DFT results

Crystal, Space group, System, Theory, Remark, Result, measured
cubic copper tantalum telluride (Cu3TaTe4), P-43m, -, PBEsol, -, cell parameter a 5.863 Å; theoretical density 7.269 g/cm3; average nearest-neighbor distance ⟨dNN⟩ 2.587 Å, "a = 5.928 Å (powder, X-ray diffraction)"
orthorhombic NbIr, Pmma, same cell size and shape as WIr, PBEsol, -, mean density of states in a window of roughly ±0.2 eV centred on EF 0.897 states/eV per atom, -
cubic cadmium selenide, F-43m, -, AM05, -, volume 28.7 Å³ per atom, CdSe (P63mc): volume 28.05 Å³/atom (diffraction)
hexagonal zirconium monotelluride (ZrTe), P-6m2, -, r2SCAN, -, calculated energy band gap 0.00 eV, -
Ti2AlC MAX phase, P63/mmc, biaxially strained by -2% in the (0001) plane, PBEsol, -, intrinsic resistivity at 300 K 11.2 μΩ cm, unstrained Ti2AlC (P63/mmc): resistivity 40 μΩ cm (ceramic)
NiAs-type IrSn, P63/mmc, "under biaxial strain of +1.6% in the (0001) plane, other dimensions fixed", LDA, -, mean density of states in a window of roughly ±0.2 eV centred on EF 0.435 states/eV per atom; Fermi velocity averaged over the Fermi surface 7.224 10⁵ m/s, -
trigonal RuCu2Al, P-3m1, -, PBEsol, -, intrinsic resistivity at 300 K 20.7 μΩ cm, -
D022 titanium trialuminide, -, [110] axis strained uniaxially by +1%, EAM (force field), doubtful: it relaxed to a cell whose proportions differ from the given one's by over 8%, strain energy per atom 0.724 meV per atom; uniaxial normal stress (compression negative) 1.355 GPa, -
tetragonal NbRu2Ir, P4/mmm, -, r2SCAN, -, B0 306 GPa, -
cubic BAs, F-43m, -, PBE0, -, calculated minimum direct energy gap 4.868 eV, "smallest direct gap 4.12 eV (298 K, ellipsometry)"
CaGe2, I4/mmm, -, MACE-MPA-0 (machine-learned potential), -, volume 25.0 Å³ per atom, -
antifluorite sodium selenide, Fm-3m, at a pressure of 1 GPa, PBEsol, -, electron band mass 0.23 mₑ, -
rutile ZnF2, P42/mnm, +2% biaxial strain in the (001) plane, HSE06@PBE, -, calculated energy band gap 6.05 eV, unstrained ZnF2 (P42/mnm): band gap 7.0 eV
antifluorite lithium telluride, Fm-3m, "+2.4% strain along [111], no Poisson relaxation", PBEsol, -, electron band mass 0.35 mₑ, -
cubic CuAl3, Pm-3m, -, PBEsol, -, cell parameter a 3.895 Å; theoretical density 4.060 g/cm3; average nearest-neighbor distance ⟨dNN⟩ 2.754 Å, -
cubic VCr3, Fm-3m, -, SCAN, -, mean density of states in a window of roughly ±0.4 eV centred on EF 0.561 states/eV per atom, -
zinc-blende AlP, F-43m, +1.6% biaxial strain in the (110) plane, HSE06@PBE, -, calculated minimum direct energy gap 3.772 eV, unstrained AlP (F-43m): smallest direct gap 3.6 eV (298 K)
beta-strontium cyanamide, -, "under biaxial strain of +1.6% in the (0001) plane, other dimensions fixed", PBEsol, -, average nearest-neighbor distance ⟨dNN⟩ 1.590 Å; shortest center-to-vertex distance in the Sr coordination polyhedron 2.641 Å; maximum distance from Sr to its first-shell neighbors 2.641 Å, -
zinc-blende GaP, F-43m, -, GW (G₀W₀@LDA), -, calculated minimum direct energy gap 2.665 eV, "smallest direct gap 2.77 eV (298 K, spectroscopic ellipsometry)"
ZrGeC2, P3m1, -, PET-OMAD-S (machine-learned potential), without LO-TO splitting, highest phonon wavenumber at q = 0 (without LO–TO splitting) 670 cm^-1, -
tetragonal YScN2, P-4m2, -, PBEsol, -, E_form -1.63 eV atom⁻¹, -
delta′-NbN, P63/mmc, -, PET-OMAD-S (machine-learned potential), -, isotropic shear modulus μ (Hill approximation) 171.6 GPa; isotropic Young's modulus in the Voigt–Reuss–Hill (VRH) scheme 430.9 GPa; stiffness matrix element C11 504.8 GPa; stiffness matrix element C12 194.7 GPa; stiffness matrix element C13 178.5 GPa; stiffness matrix element C33 534.9 GPa, "NbN (hexagonal epsilon, P63/mmc): shear modulus 201 GPa (ceramic, 300 K, ultrasonic measurements); NbN (hexagonal): Young's modulus 480 GPa"
MgPbSe2, P4/mmm, -, RPBE, -, mean density of states in a window of roughly ±0.4 eV centred on EF 0.040 states/eV per atom, -
trigonal Nb4Al2CN, P-3m1, -, PET-MAD-S 1.6 (machine-learned potential), without LO-TO splitting, highest phonon wavenumber at q = 0 (without LO–TO splitting) 628 cm^-1, -
B2 MgAg, Pm-3m, at a pressure of 10 GPa, r2SCAN, -, volume 16.2 Å³ per atom, MgAg (Pm-3m) at ambient pressure: volume 17.64 Å³/atom (diffraction)
rock-salt CaSe, Fm-3m, +2% uniaxial strain along [001], WC, -, calculated energy band gap 1.91 eV, "unstrained CaSe (NaCl type, Fm-3m): band gap 3.85 eV (single crystal, 2 K, indirect, X conduction band to Γ valence band)"
trigonal TiWC, P3m1, -, r2SCAN, -, Debye temperature derived from elastic moduli 502.5 K, -
LiAlSi, F-43m, -1% biaxial strain in the (110) plane, PBEsol, -, volume 17.0 Å³ per atom, unstrained LiAlSi (F-43m): volume 17.38 Å³/atom (diffraction)
trigonal Al2Cu, P-3m1, -, r2SCAN, -, volume 14.3 Å³ per atom, Al2Cu (I4/mcm): volume 14.96 Å³/atom (diffraction)
tetragonal KInSe2, I4/mcm, -, PBEsol, -, reciprocal of the direction-averaged inverse hole effective mass 0.777 mₑ; isotropic shear modulus μ (Hill approximation) 13.70 GPa; isotropic Young's modulus in the Voigt–Reuss–Hill (VRH) scheme 34.34 GPa; stiffness matrix element C11 40.43 GPa; stiffness matrix element C12 11.99 GPa, -
Nb2CSn MAX phase, P63/mmc, -, PBEsol, -, ab-plane electron-phonon resistivity at 300 K 12.18 μΩ cm; ρph(300 K) along c 25.60 μΩ cm; electron-phonon coupling strength λ 0.404; electron mean free path at 300 K 7.807 nm, "resistivity 57.7 μΩ cm (211 MAX phase, 300 K), resistivity 58 μΩ cm (300 K)"
B19 MoIr, -, -, PBEsol, -, mean density of states in a window of roughly ±0.2 eV centred on EF 0.673 states/eV per atom; Fermi velocity averaged over the Fermi surface 5.725 10⁵ m/s; isotropic shear modulus μ (Hill approximation) 194.0 GPa; isotropic Young's modulus in the Voigt–Reuss–Hill (VRH) scheme 489.4 GPa; isotropic Poisson ratio (VRH) 0.262; longitudinal sound velocity vl (polycrystalline) 6.042 km s⁻¹, -